Computed values

Q: What does r2SCAN+U give for TlCdFeF$_{6}$ in P$\bar{3}$1c?
A: The V/N is 18 A^3/atom.

Q: What does r2SCAN+U give for Ti$_{2}$OF$_{5}$ in Imm2?
A: The V/N is 14 A^3/atom.

Task: estimate the r2SCAN result for EuPtSi in P2$_{1}$3.
Answer: V/N 22 A^3/atom

Q: What does r2SCAN give for β-Ba$_{3}$Y(BO$_{3}$)$_{3}$?
A: The V/N is 14 A^3/atom.
Experimentally, Ba3Y(BO3)3 (P63cm) has a volume of 14.08 Å³/atom (diffraction).

Task: estimate the r2SCAN result for La5Ta2O12 in C2/m.
Answer: V/N 16 A^3/atom

Task: estimate the r2SCAN result for GaZr$_{4}$N$_{3}$ in P6$_{3}$/mmc.
Answer: V/N 14 A^3/atom

Task: estimate the r2SCAN+U result for Ni(VO)$_{2}$(PO$_{4}$)$_{2}$ in P2$_{1}$/c.
Answer: V/N 11 A^3/atom

Task: estimate the r2SCAN result for Th$_{3}$Sb$_{2}$N$_{2}$ in C2/m.
Answer: V/N 25 A^3/atom